Calculated properties

- CaAgP in P63/mmc: r2SCAN formation energy per atom -0.85 eV atom⁻¹
- K5NaO2Po in P4/mmm: PBEsol formation energy per atom -1.00 eV atom⁻¹
- CaZrO3 in R3c: PBEsol0 C33 215.9 GPa, C44 85.03 GPa, Poisson's ratio (Voigt–Reuss–Hill average) 0.284, polycrystalline longitudinal sound velocity 7.751 km/s, shear sound speed (polycrystalline) 4.257 km/s, θD from elastic constants 602.6 K
- SnCuAu2 in R3m: r2SCAN volume per atom 18.9 Å^3/atom
- ordered AgBTe0.5SSe0.5 in C2: M08-SO computed energy gap 4.12 eV
- TaAu3Se4 in P-43m: PBEsol C44 14.17 GPa, Poisson's ratio (Voigt–Reuss–Hill average) 0.284, polycrystalline longitudinal sound velocity 2.663 km/s, shear sound speed (polycrystalline) 1.463 km/s, θD from elastic constants 161.5 K
- Ti2S in P63/mmc: HSE06 (remark: without LO-TO splitting) ω_max(Γ) 372 cm^-1
- LaFClI in R3m, +0.75% biaxial strain in the (0001) plane: PBEsol+D3 volume per atom 26.2 Å^3/atom
- SrClBr in R-3m, -1% biaxial strain in the (11-20) plane: HSE06 computed lowest direct bandgap 6.135 eV
- CrSnInF6 in P3: r2SCAN+rVV10 (remark: doubtful) hole effective mass mh* harmonically averaged over directions 3.461 m_0, GH 13.48 GPa, Young's modulus (Voigt–Reuss–Hill average) 34.18 GPa, C11 63.14 GPa, C12 38.19 GPa, C13 12.99 GPa
- SnHfS4 in P3m1, -0.75% biaxial strain in the (0001) plane: PBEsol on HSE06 bands with spin–orbit coupling spherically averaged electron mobility μn (300 K) 27.33 cm² V⁻¹ s⁻¹, electron mobility μn (avg. in strained plane, T = 300 K) 39.87 cm² V⁻¹ s⁻¹, μe at 300 K (⊥ strained plane) 2.260 cm² V⁻¹ s⁻¹, isotropically averaged hole mobility (T = 300 K) 44.93 cm² V⁻¹ s⁻¹, μh (strain-plane average, 300 K) 66.74 cm² V⁻¹ s⁻¹
- ordered Rb0.5Na0.5AgSeTe2 in C2: PET-OMat-S (machine-learned potential) (remark: doubtful: the cell and its end members may not have kept one structure) ΔE_mix vs. C2/c RbAgSeTe2 and C2/c NaAgSeTe2 9.240 meV per atom
- tetragonal scheelite VBiO4 in I41/a, +2% biaxial strain in the (001) plane: SG4 volume per atom 12.8 Å^3/atom; vs experiment: unstrained VBiO4 (Pbcn): volume = 13.51 Å³/atom (diffraction)
- Cu3CdPd2 in P4/mmm: PBEsol formation energy per atom -0.09 eV atom⁻¹
- AuLaSi in Pmma: PBEsol electrical resistivity at 300 K 39.3 μΩ·cm
- Lu6TeS12 in R-3, on the lattice of Sc6TeS12: PBEsol mean nearest-neighbour (NN) spacing 2.540 angstrom, average of the 7 shortest interatomic distances from the Lu site 2.664 angstrom
- Ta2NbC2Si in I4mm: MACE-MPA-0 (machine-learned potential) formation energy per atom -0.29 eV atom⁻¹
- Al2CuW in P4/mmm: LDA+SOC density of states N(E) averaged over approximately EF ± 0.2 eV 0.697 states/eV per atom
- W2VTiN4 in Pmm2: PBEsol volume per atom 9.5 Å^3/atom
- GeSbSe3 in R-3: HSE06+D3(BJ) volume per atom 25.1 Å^3/atom
- MgPbPAs in I212121: r2SCAN theoretical density 5.040 g cm⁻³, mean nearest-neighbour (NN) spacing 2.588 angstrom, lattice constant a 6.008 angstrom, cell length b 6.103 angstrom, unit-cell parameter c 12.13 angstrom, average of the 4 shortest interatomic distances from the Pb site 2.667 angstrom
- MoNbSeTe3 in P3m1, +1.5% biaxial strain in the (0001) plane: rVV10 (remark: doubtful: two programs disagree under rVV10) density of states N(E) averaged over approximately EF ± 0.2 eV 0.487 states/eV per atom
- Ru2MoTi in Cmcm, on the lattice of TiTaRu2: HISS density of states N(E) averaged over approximately EF ± 0.2 eV 0.519 states/eV per atom
- HfBe2 in P6/mmm: HISS lowest zone-center optical phonon frequency (negative if imaginary) 378.7 cm^-1
- BaSrSnO4 in Cmcm: HSE06 lowest zone-center optical phonon frequency (negative if imaginary) -66.34 cm^-1
- InCdPS in R3m: HSE06 computed energy gap 1.53 eV
- ordered ZrTe0.5Se0.5 in Imma: r2SCAN+D3(BJ) average nearest-neighbor distance around Se (CN = 5) 2.777 angstrom
- SnTlYI6 in P312: r2SCAN hole effective mass mh* harmonically averaged over directions 2.434 m_0
- Zn2PBr in I-42d, -0.5% uniaxial strain along [001]: r2SCAN static k value 12.8
- Sr2NH in R3m, on the lattice of Ba2NH: HSE06 computed energy gap 2.58 eV
- Cu2InAlO4 in C2/m: r2SCAN volume per atom 11.8 Å^3/atom
- Lu2C3N6 in C2/m, on the lattice of Y2C3N6: LDA computed lowest direct bandgap 2.559 eV